With rev-vdW-DF2, we obtain for Ta3Te (P4/nmm, #129) an atomic volume of 20.6 Å^3/atom.

With r2SCAN, we obtain for Li2GeF6 (P321, #150) an atomic volume of 10.3 Å^3/atom. In experiments on it, the volume is 10.48 Å³/atom (diffraction).

Calculations on YCoSi (P4/nmm) with r2SCAN yield an atomic volume of 17.5 Å^3/atom.

With r2SCAN, we obtain for Pd7Mn3 (C2/m, #12) an atomic volume of 14.9 Å^3/atom.

With r2SCAN+rVV10, we obtain for WNa2Te4O12 (C2/c, #15) an atomic volume of 13.9 Å^3/atom.

Calculations on CdMg7Ag24F48 (P-1, #2) with r2SCAN yield an atomic volume of 13.4 Å^3/atom.

Calculations on TaCuK2Se4 (Fddd, #70) with r2SCAN yield an atomic volume of 29.6 Å^3/atom. In the lab, it shows a volume of 28.92 Å³/atom (293 K, diffraction).

With r2SCAN, we obtain for Ga3PtCa4 (Pmm2, #25) an atomic volume of 25.4 Å^3/atom.

With r2SCAN, we obtain for ScPdGe (P-62m) an atomic volume of 17.1 Å^3/atom.

Calculations on Zr2MgN3 (C2/m, #12) with r2SCAN yield an atomic volume of 11.6 Å^3/atom.

With r2SCAN, we obtain for MgY3N (Pm-3m, #221) an atomic volume of 23.2 Å^3/atom.

With PBEsol, we obtain for TaZr2C3 (I4/mmm, #139) an atomic volume of 12.1 Å^3/atom.

Calculations on Sr3Ba (Pm-3m, #221) with r2SCAN yield an atomic volume of 60.3 Å^3/atom.

Calculations on Ga3CuAs2Te2 (P-4m2, #115) with r2SCANh yield an atomic volume of 24.8 Å^3/atom.

Calculations on AlSi28C3 (I-43m) with B3LYP yield an atomic volume of 18.5 Å^3/atom.

Calculations on BaNa5I7 (Cmcm, #63) with r2SCAN+rVV10 yield an atomic volume of 35.4 Å^3/atom.

Calculations on wurtzite InSb with r2SCAN+rVV10 yield an atomic volume of 34.8 Å^3/atom. As measured, InSb (F-43m) has a volume of 34.12 Å³/atom (diffraction).

Calculations on GaOF (P4_12_12, #92) with r2SCAN yield an atomic volume of 11.2 Å^3/atom.

With r2SCAN, we obtain for BaPtCuAl5 (Imm2) an atomic volume of 19.3 Å^3/atom.

With r2SCAN, we obtain for Li2PbSiO4 (I-42m) an atomic volume of 11.5 Å^3/atom.

Calculations on Ho5Tl3 (P63/mcm) with r2SCAN yield an atomic volume of 28.4 Å^3/atom.

Calculations on PtZr7O16 (P1) with r2SCAN yield an atomic volume of 11.4 Å^3/atom.

Calculations on Pb3Te2Se (P-3m1) with r2SCAN+rVV10 yield an atomic volume of 32.3 Å^3/atom.

Calculations on MoFeO4 (P-1, #2) with r2SCAN+rVV10 yield an atomic volume of 13.1 Å^3/atom.